Formula	Symmetry	Method	Mean atomic volume [Å³ per atom]	expt.
B1 InN	-	PBE	13.4	InN (P63mc): volume 15.39 Å³/atom (diffraction)
Ga₂SSe	P3m1, #156	PBE+D3(BJ)	23.1	-
AlGaIn₂O₆	Cm, #8	SevenNet-0 (machine-learned potential)	12.3	-
rhombohedral perovskite Br₃CsGe	-	PBE	37.9	-